DFT results

crystal  space group  case  method  calculated band gap [eV]  observed
trigonal W2SSe2Te  P3m1, #156  +1.6% (0001) biaxial strain, out-of-plane dimension fixed  HSEsol  0.78  -
orthorhombic CuGeO3  Pmma  -  rev-vdW-DF2  0.00  band gap 3.5 eV (orthorhombic chain germanate, optical absorption)
tetragonal Ir2CoAl2  I4/mmm, #139  -  HSE06  0.00  -
orthorhombic C4H16Cl6N2Pt  Immm, #71  -  evGW@r2SCAN  5.89  -